Simulation summary

With HSE06, we obtain for tetragonal Fe6Pt3PdNi2 [P4/mmm] (remark: doubtful: it includes the strain energy of another functional's geometry) a formation energy of -0.33 eV/atom.
With r²SCAN+rVV10, we obtain for orthorhombic Ni4V2Ge5 [Ibam] (remark: doubtful: it includes the strain energy of another functional's geometry) a formation energy of -0.16 eV/atom.
Calculations on hexagonal Cu2Ga2S5 [P6_3/mmc] with PET-OMat-S (machine-learned potential) (remark: doubtful: it includes the strain energy of another functional's geometry) yield a formation energy of -0.38 eV/atom.
Calculations on rhombohedral GaAl3P3As [R3m] with MACE-MPA-0 (machine-learned potential) yield a formation energy of -0.55 eV/atom.
With r²SCAN+rVV10, we obtain for monoclinic GaAl5P4As2 [Cm] (remark: doubtful: it includes the strain energy of another functional's geometry) a formation energy of -0.64 eV/atom.
With optB86b-vdW, we obtain for tetragonal BaSrTa2O6 [P4/mmm] (remark: doubtful: it includes the strain energy of another functional's geometry) a formation energy of -3.14 eV/atom.
Calculations on rhombohedral Ni4B [R-3m] with LDA (remark: doubtful: it includes the strain energy of another functional's geometry) yield a formation energy of -0.03 eV/atom.
With BEEF-vdW, we obtain for rhombohedral LiAl2TaO6 [R-3] a formation energy of -2.81 eV/atom.
Calculations on monoclinic NiAgAl3 [Cm] with PET-OMat-S (machine-learned potential) yield a formation energy of -0.21 eV/atom.
Calculations on TiNbPt3Al3 [Pmm2] with HSE06 (remark: doubtful: it includes the strain energy of another functional's geometry) yield a formation energy of -0.77 eV/atom.
Calculations on rhombohedral Ba3W2O9 [R-3m] with HSE06 yield a formation energy of -2.72 eV/atom.
Calculations on tetragonal YNbO4 [P-4m2] with rev-vdW-DF2 (remark: doubtful: it includes the strain energy of another functional's geometry) yield a formation energy of -3.13 eV/atom.
Calculations on ScP [P-6m2] with HSE06 (remark: doubtful: it includes the strain energy of another functional's geometry) yield a formation energy of -1.34 eV/atom. When ScP (Fm-3m) is measured, the formation enthalpy is -343 kJ/mol, or -1.78 eV/atom (298 K, Knudsen effusion at 1767-2209 K).
Calculations on monoclinic CaMnF6 [C2/m] with HSE06 yield a formation energy of -3.08 eV/atom.
With HSE06, we obtain for rhombohedral Ru2Sb3 [R-3c] a formation energy of -0.24 eV/atom.
With optB88-vdW, we obtain for Mo3SSe5 [Cm] (remark: doubtful: it includes the strain energy of another functional's geometry) a formation energy of -0.71 eV/atom.
With BLYP, we obtain for orthorhombic HfMnCoPt [Pmmm] a formation energy of -0.54 eV/atom.
With PET-MAD-S 1.6 (machine-learned potential), we obtain for monoclinic BaSF [C2/m] a formation energy of -2.99 eV/atom.
With GAM, we obtain for monoclinic BaLaNiAsO6 [Cm] (remark: doubtful: it includes the strain energy of another functional's geometry) a formation energy of -1.71 eV/atom.
With PBEsol, we obtain for tetragonal SrRhIrGe2 [I-4m2] a formation energy of -0.73 eV/atom.
Calculations on monoclinic NaBiTi2O6 [C2/m] with PBEsol yield a formation energy of -2.44 eV/atom.
Calculations on MgSr [Pm-3m] with r2SCAN yield a formation energy of -0.05 eV/atom.
With HSE06, we obtain for In3Al4As4Sb3 [R3m] (remark: doubtful: it includes the strain energy of another functional's geometry) a formation energy of -0.36 eV/atom.
With optPBE-vdW, we obtain for rhombohedral PtSe [R-3m] a formation energy of -0.26 eV/atom.